* RbNbCl6 (11-20) in R-3, 4.7 Å film: DFT-PBEsol computed E_g (direct) 2.334 eV
* Cs4ZnAs2 in R-3m, (11-20) surface, 12.3 Å film: DFT-HSE06 computed E_g (direct) 0.979 eV
* ScAg2InO4 (10-10) in P-3m1, 5.6 Å film: HSE12s computed E_g (direct) 3.284 eV
* SrCuSF (100) in P4/nmm, 13.6 Å film: HISS computed E_g (direct) 3.091 eV; vs experimental value: bulk SrCuSF (P4/nmm): band gap 3.1 eV
* Ca2ZrO4 in Pbam, (010) surface, 4.9 Å film: HSEsol computed E_g (direct) 4.760 eV
* RhPCl2 in P3m1, atomically thin sheet, 2 layers: optB86b-vdW computed E_g (direct) 1.541 eV
* SnSi2Ge3 (010) in Cmc2_1, 10.5 Å film, hydrogen-capped: WC (remark: doubtful: the gap is so narrow that the bands may be crossed or inverted) computed E_g (direct) 0.078 eV
* RbTlCdSe2 in C2/m: HISS computed E_g (direct) 2.596 eV, m_h* (harmonic average over directions) 1.012 m0